Simulation summary

Q: What does r2SCAN+D3(BJ)-ATM give for ZrPtS4 (space group P2/c) (at 4 GPa)?
A: The reciprocal of the direction-averaged inverse hole effective mass is 0.466 m₀.

Task: estimate the GGA-PBEsol result for RuCu2 (space group Fm-3m).
Answer: magnetic moment 0.58 Bohr magnetons per atom

Q: What does PET-OMat-S (machine-learned potential) give for rhombohedral SrTiNi₂Sb₂ (strontium titanium nickel antimonide) (space group #160)?
A: The compression modulus is 71 GPa.

Task: estimate the PW91 result for rhombohedral CdZnTe₂ (cadmium zinc telluride) (space group #160) (shear strain of +3.38% between the [11̄00] and [112̄0] directions).
Answer: calculated bandgap 0.68 eV

Q: What does GW (G₀W₀@LDA) give for AgCl (space group P63mc)?
A: The calculated direct band gap is 2.585 eV.
As measured, AgCl (Fm-3m) has a smallest direct gap of 5.1 eV (roughly, at an unstated temperature, from the absorption edge).

Q: What does GGA-PBE give for wurtzite indium(III) nitride (space group #186)?
A: The a is 3.581 Å, the c-axis lattice parameter is 5.788 Å, the ρ is 6.657 g/cm^3 and the mean nearest-neighbour (NN) spacing is 2.183 Å.
Measurements on InN (P63mc) find a = 3.54, c = 5.7 Å and a density of 6.88 g/cm³ (hexagonal, 298 K).

Task: estimate the MACE-MPA-0 (machine-learned potential) result for cubic Zn₃HgTe₄ (zinc mercury telluride) (space group #215) (P4̄3m ordering).
Answer: volume per atom 31.6 Å³ per atom

Q: What does HSE06@PBE give for trigonal Mg₂GeO₄ (magnesium orthogermanate) (space group #164) (+0.5% equibiaxial strain in (0001))?
A: The calculated bandgap is 5.10 eV.
Experiment gives Mg2GeO4 (spinel, Fd-3m) an optical gap of 5.1 eV (film, spectroscopic ellipsometry).

Q: What does PET-OMAD-S (machine-learned potential) give for Cs2AgTaS4 (space group Fddd)?
A: The volume per atom is 31.5 Å³ per atom.
In the lab, Cs2AgTaS4 (Fddd) shows a volume of 32.40 Å³/atom (diffraction).

Q: What does GGA-PBE give for Mn2FePtNi4 (space group Pmm2)?
A: The magnetic moment is 1.29 Bohr magnetons per atom.

Task: estimate the PW91 result for monoclinic hafnia (remark: doubtful: it includes the strain energy of another functional's geometry).
Answer: E_form -3.50 eV atom⁻¹
As measured, it has a formation enthalpy of -1113 kJ/mol (monoclinic, 298 K).

Q: What does PW91 give for tetragonal Zn-Cu compound ZnCu₂ (space group #139) (at the lattice parameters of MgCu₂)?
A: The near-Fermi-level density of states (DOS, window half-width ≈ 0.2 eV) is 0.310 states/eV per atom.

Task: estimate the SevenNet-l3i5+D3(BJ) (machine-learned potential) result for rhombohedral In₄Ga₃As₇ (indium gallium arsenide) (space group #160).
Answer: compression modulus 57 GPa

Task: estimate the GGA-PBEsol result for inverse perovskite Sc₃AlC.
Answer: ρ 3.229 g/cm^3, mean nearest-neighbour (NN) spacing 2.421 Å, a 4.471 Å and mean bond length between the Sc site and its 2 nearest neighbours 2.236 Å
In experiments on it, a = 4.48 Å (perovskite).

Q: What does PET-OMAD-S (machine-learned potential) give for hexagonal TiSiC₂ (space group #186) (-1% equibiaxial strain in (0001)) (remark: without LO-TO splitting)?
A: The maximum zone-center phonon frequency (no LO-TO splitting) is 798 cm⁻¹.

Q: What does GGA-PBEsol give for monoclinic TiMo₂SnSe₈ (titanium molybdenum tin selenide) (space group #12)?
A: The volume per atom is 22.3 Å³ per atom.

Task: estimate the TPSS result for rhombohedral Sc₂GaAlS₆ (scandium gallium aluminum sulfide) (space group #146) (uniaxial strain ∥ [0001]: -1%).
Answer: calculated bandgap 1.59 eV

Q: What does PBEsol+U give for orthorhombic KAlTi₂O₆ (potassium aluminum titanium oxide) (space group #25)?
A: The average electron effective mass is 0.98 m₀.

Q: What does GGA-PBE give for hexagonal Hf₃Ta₂WN₆ (hafnium tantalum tungsten nitride) (space group #174) (uniaxial strain ∥ [11̄00]: +3.6%)?
A: The calculated bandgap is 0.00 eV.

Q: What does r2SCAN+D4 give for bismoclite (bismuth chloride oxide) (uniaxially strained by +2% along [001], zero transverse strain)?
A: The total energy per atom referenced to zero strain is 0.738 meV/atom and the uniaxial stress (tension positive) is 0.890 GPa.

Task: estimate the SevenNet-l3i5 (machine-learned potential) result for cubic Fe-Ru-Cd compound Fe₂RuCd (space group #225).
Answer: volume per atom 14.7 Å³ per atom

Task: estimate the r²SCAN result for CoSnO3 (space group R-3).
Answer: maximum local spin moment 2.689 μB

Task: estimate the GGA-PBE result for tetragonal Pb₃ZrTi₂O₉ (lead zirconium titanium oxide) (space group #99) (remark: without LO-TO splitting).
Answer: maximum zone-center phonon frequency (no LO-TO splitting) 857 cm⁻¹

Q: What does GGA-PBEsol give for willemite-II Si3N4 (space group I-43d) (+1.6% uniaxial strain along [001]) (remark: doubtful)?
A: The reciprocal of the direction-averaged inverse hole effective mass is 1.296 m₀.